Calculated properties

| Crystal | Space group | Case | Theory | Remark | Result | expt. |
|---|---|---|---|---|---|---|
| NaBeSb | P63/mmc | Ge substituting for Sb, 1 in 8 | HSE06 | - | calculated largest spacing between adjacent energy levels near the Fermi level 1.260 eV; calculated energy gap between occupied and unoccupied states 0.000 eV | - |
| Zn4SnGeO8 | C2/m | neutral Sn-on-Zn antisite (6-fold site), 28-atom cell | TPSSh | doubtful | calculated largest spacing between adjacent energy levels near the Fermi level 0.969 eV | - |
| Pb2GeBr6 | P-31m | Sb substituting for Pb, 1 in 6 | DD-RSH-CAM | doubtful: the cell's symmetry or starting geometry may have kept it from a lower structure | calculated largest spacing between adjacent energy levels near the Fermi level 1.700 eV; calculated energy gap between occupied and unoccupied states 1.345 eV; M_tot per cell 1 μB; highest spin magnetic moment among all atomic sites 0.511 μB | - |
| Ba₂YB₂O₆Cl | P2₁/m, #11 | yttrium-site lanthanum, 1 in 4 | r2SCAN | - | calculated largest spacing between adjacent energy levels near the Fermi level 4.686 eV; calculated energy gap between occupied and unoccupied states 4.686 eV | - |
| CaGa₂As₂O₇ | R32, #155 | oxygen-site nitrogen (2-fold site), 1 in 21 | PBEsol | doubtful | calculated largest spacing between adjacent energy levels near the Fermi level 2.571 eV | - |
| α-SnS | Pnma | Ca substituting for Sn, 1 in 16 | PBEsol | - | calculated largest spacing between adjacent energy levels near the Fermi level 0.691 eV; calculated energy gap between occupied and unoccupied states 0.691 eV | undoped SnS (Pnma): band gap = 1.06 eV (single crystal, XPS and inverse photoemission) |
| Cd₂ZnSSe₂ | P3m1, #156 | zinc-site mercury, 1 in 4 | DD-r2SCANH | - | calculated largest spacing between adjacent energy levels near the Fermi level 1.987 eV; calculated energy gap between occupied and unoccupied states 1.987 eV | - |
| tetragonal SrTiO3 | I4/mcm | Mo substituting for Ti, 1 in 8 | PBEsol | - | calculated largest spacing between adjacent energy levels near the Fermi level 1.649 eV; calculated energy gap between occupied and unoccupied states 0.000 eV | undoped SrTiO3 (perovskite, I4/mcm): band gap = 3.22 eV (single crystal, 8 K, photoluminescence) |
| AgAlSiO₄ | I4̄, #82 | silicon-site boron, 1 in 5 | HSE06 | - | calculated largest spacing between adjacent energy levels near the Fermi level 3.292 eV; calculated energy gap between occupied and unoccupied states 0.315 eV; M_tot per cell 1 μB; highest spin magnetic moment among all atomic sites 0.126 μB | - |
| delafossite copper gallium oxide | - | gallium-site aluminum, 25% Al | HSE06 | - | calculated largest spacing between adjacent energy levels near the Fermi level 2.700 eV; calculated energy gap between occupied and unoccupied states 2.700 eV | undoped CuGaO2 (R-3m): band gap = 2.55 eV (powder, optical absorption) |
| ordered In₀.₈₇₅Ga₀.₁₂₅P₀.₇₅As₀.₂₅ | Pm, #6 | neutral arsenic vacancy (next to 2 Ga and 2 In), 32-atom cell | HSE06 | - | calculated largest spacing between adjacent energy levels near the Fermi level 0.552 eV; calculated energy gap between occupied and unoccupied states 0.000 eV | - |
| CsYZnSe3 | Cmcm | - | DD-RSH-CAM | - | calculated largest spacing between adjacent energy levels near the Fermi level 3.911 eV; calculated energy gap between occupied and unoccupied states 3.911 eV | band gap = 2.41 eV (orthorhombic, single crystal, (010) face) |
| Zn3In2Se6 | R3 | S substituting for Se (site 1 of 4), 1 in 18 | HSE06 | - | calculated largest spacing between adjacent energy levels near the Fermi level 1.891 eV; calculated energy gap between occupied and unoccupied states 1.891 eV | - |
| MgCd₅S₂Te₄ | Cm, #8 | neutral sulfur vacancy (next to 2 Cd and 2 Mg), 24-atom cell | HSE06 | - | calculated largest spacing between adjacent energy levels near the Fermi level 1.577 eV; calculated energy gap between occupied and unoccupied states 1.577 eV | - |
| ordered In₀.₁₂₅Ga₀.₆₂₅Al₀.₂₅N | P4̄m2, #115 | - | HSE06 | - | calculated largest spacing between adjacent energy levels near the Fermi level 3.099 eV; calculated energy gap between occupied and unoccupied states 3.099 eV | - |
| MgCd₆Se₆Te | R3m, #160 | - | HSE06 | - | calculated largest spacing between adjacent energy levels near the Fermi level 1.413 eV; calculated energy gap between occupied and unoccupied states 1.413 eV | - |
| Li₂ZnSi | F4̄3m, #216 | - | r2SCAN0 | - | calculated largest spacing between adjacent energy levels near the Fermi level 1.383 eV; calculated energy gap between occupied and unoccupied states 1.383 eV | - |
| Ge2Bi2Te5 | R3m | In substituting for Ge (site 2 of 2), 1 in 8 | HSE06 | - | calculated largest spacing between adjacent energy levels near the Fermi level 0.320 eV; calculated energy gap between occupied and unoccupied states 0.017 eV; M_tot per cell 1 μB; highest spin magnetic moment among all atomic sites 0.111 μB | - |
| chalcopyrite CuBSe₂ | I4̄2d, #122 | copper-site chromium, 1 in 8 | BEEF-vdW | - | calculated largest spacing between adjacent energy levels near the Fermi level 0.764 eV; calculated energy gap between occupied and unoccupied states 0.764 eV | - |
| LaTiNbO₆ | C2, #5 | oxygen-site nitrogen (site 2 of 6), 1 in 24 | HSEsol | - | calculated largest spacing between adjacent energy levels near the Fermi level 2.389 eV; calculated energy gap between occupied and unoccupied states 1.879 eV; M_tot per cell 1 μB; highest spin magnetic moment among all atomic sites 0.669 μB | - |
| CdZn₂O₃ | P2₁, #4 | - | HSE06 | - | calculated largest spacing between adjacent energy levels near the Fermi level 1.837 eV; calculated energy gap between occupied and unoccupied states 1.837 eV | - |
| ordered ZrSnS₀.₅Se₃.₅ | P3m1, #156 | - | rev-vdW-DF2 | - | calculated largest spacing between adjacent energy levels near the Fermi level 0.215 eV; calculated energy gap between occupied and unoccupied states 0.215 eV | - |
| 1T-tin diselenide | P3̄m1, #164 | tin-site cobalt, 1 in 9 | r2SCAN0 | doubtful | calculated largest spacing between adjacent energy levels near the Fermi level 1.110 eV; calculated energy gap between occupied and unoccupied states 1.110 eV; M_tot per cell 1 μB | undoped SnSe2 (P-3m1): band gap = 1.02 eV |
| Hf2Zr2S5Se3 | Pm | neutral Se vacancy (site 3 of 3), 24-atom cell | HSE06+D3(BJ) | doubtful: the moment doesn't fit the electron count, so bands are partly filled on this k-mesh | calculated largest spacing between adjacent energy levels near the Fermi level 0.544 eV; calculated energy gap between occupied and unoccupied states 0.000 eV; M_tot per cell 1.5 μB; highest spin magnetic moment among all atomic sites 0.240 μB | - |